GGA-PBE predicts that BLiSe2 (space group P3m1) (+3% biaxial strain parallel to (0001)) has a strain energy E_s of 11.16 meV/atom and an average in-plane stress (tensile positive) of 3.091 GPa.
rev-vdW-DF2 gives As2Cl2CrV (space group P-6m2) (+1% strain along [11-20], no Poisson relaxation) a mean nearest-neighbour distance of 2.426 Å, a shortest bond length from Cl to its first coordination sphere of 2.307 Å and a maximum first-shell bond length around chlorine of 2.394 Å.
GGA-PBEsol gives a two-dimensional (2D) nanosheet of Mo2S6W an E_vac − E_CBM of 4.14 eV.
GGA-PBEsol gives HfSi4W (space group P2/c) a near-Fermi-level density of states (DOS, window half-width ≈ 0.4 eV) of 0.307 states/eV per atom.
GGA-PBEsol predicts that CuNi (space group Cmmm) has a volume per atom of 10.8 A^3/atom.
r²SCAN gives cubic perovskite BaFeO3 a total magnetic moment per atom of 0.80 Bohr magnetons per atom. In experiments on it, the saturation moment per atom is 0.7 μB (cubic perovskite, powder, in a saturating field, magnetisation).
GGA-PBE gives InN6Sc3Y2 (space group C2/m) an In-site bond length averaged over the 6 nearest neighbours of 2.392 Å.
GGA-PBE gives AsCaNaO4 (space group Pnma) (+1.5% biaxial strain parallel to (001)) a lowest q = 0 optical phonon frequency ν_opt (minus sign if imaginary) of 74.08 cm^-1.
rVV10 predicts that AsB2N (space group Amm2) has a formation energy from the elements of 0.12 eV/atom.
PET-OMat-S+D3(BJ) (machine-learned potential) gives HgMgSe2 (space group Pm) a volume per atom of 27.6 A^3/atom.
AM05 predicts that SiTaZr (space group Pnma) has a near-Fermi-level density of states (DOS, window half-width ≈ 0.4 eV) of 0.547 states/eV per atom.
PBE+D3(BJ) predicts that NdOI (space group P4/nmm) (at 8 GPa) has a volume per atom of 20.1 A^3/atom.
r²SCAN predicts that FeHfTa2 (space group P4/mmm) has a total magnetic moment per atom of 0.21 Bohr magnetons per atom.
GGA-PBE gives Zn2SnGeO6 (space group R3) (+0.75% biaxial strain in the (0001) plane) a strain energy E_s of 1.367 meV/atom and an average in-plane stress (tensile positive) of 2.740 GPa.
LDA predicts that O2Si (space group P6_222) (+1.5% strain along [1-100], no Poisson relaxation) has an electron effective mass of 0.53 m_e. In experiments on O2Si (amorphous), the electron mass is 0.5 m_e (film, tunnelling effective mass, thermally grown thin oxide, Fowler-Nordheim tunnelling).
GGA-PBE gives GeTiO4 (space group Cmmm) (on the lattice of GeSiO4) a mean nearest-neighbour distance of 1.849 Å and a Ti-site bond length averaged over the 6 nearest neighbours of 1.885 Å.
PET-OMAD-S (machine-learned potential) gives C2GaNb (space group P3m1) (remark: without LO-TO splitting) a highest optical phonon frequency at Γ of 754 cm^-1.
GGA-PBEsol gives Na2O6SbTa (space group Fm-3m) (pressurized to 12 GPa) a calculated smallest valence-to-conduction band gap at the same k-point of 3.777 eV.
GGA-PBE predicts that Al4N3P (space group Pm) (+1% biaxial strain parallel to (001)) has an a-axis lattice constant of 5.380 Å, a unit-cell parameter b of 3.332 Å, a c-axis lattice parameter of 5.751 Å, a crystallographic density D_x of 2.914 g/cm3, a mean nearest-neighbour distance of 1.968 Å and a shortest bond length from N to its first coordination sphere of 1.874 Å.
PET-OMat-S+D3(BJ) (machine-learned potential) predicts that Bi2In4SeTe8 (space group Cm) has a volume per atom of 30.7 A^3/atom.
GGA-PBEsol predicts that Li2MoO6Ti (space group R3) has a formation energy from the elements of -2.45 eV/atom.
GGA-PBEsol predicts that Cd6SSe5 (space group Cm) (remark: doubtful: it includes the strain energy of another functional's geometry) has a formation energy from the elements of -0.57 eV/atom.
GGA-PBE gives As2CaGaLi (space group P3m1) (-1.2% biaxial strain parallel to (0001)) a calculated energy band gap of 0.00 eV.
GGA-PBE predicts that Si4TiW (space group F222) has a near-Fermi-level density of states (DOS, window half-width ≈ 0.2 eV) of 0.329 states/eV per atom.
PET-OMat-S+D3(BJ) (machine-learned potential) gives In3GaSe3S (space group P3m1) a formation energy from the elements of -0.52 eV/atom.
GGA-PBEsol predicts that MgS6Zn5 (space group P3m1) has a hole effective mass m_h* harmonically averaged over directions of 0.469 m_e.
SevenNet-l3i5 (machine-learned potential) predicts that a sheet of WMoTe4 (-1% biaxial strain in its plane) has a lowest q = 0 optical phonon frequency ν_opt (minus sign if imaginary) of 54.05 cm^-1.
GGA-PBE predicts that O4ScTa (space group C2/c) has a formation energy from the elements of -3.13 eV/atom.
spline MEAM (force field) gives R8 Si (space group R-3) (remark: doubtful) a B_0 of 165 GPa. In experiments on Si (R-3), the bulk modulus is 108 GPa (Si-XII (r8), pressure derivative fixed at 5, compression).
GGA-PBEsol predicts that GeHgO3 (space group R32) (pressurized to 3 GPa) has a volume per atom of 11.5 A^3/atom.
PET-OMat-S (machine-learned potential) gives Ti4MoCAs4 (space group P3m1) a B_0 of 135 GPa.
r²SCAN gives CSi7 (space group Pm) (uniaxial [100] strain of -4.5%) a maximum first-shell bond length around carbon of 2.084 Å and a mean ε_trans of 0.687 %.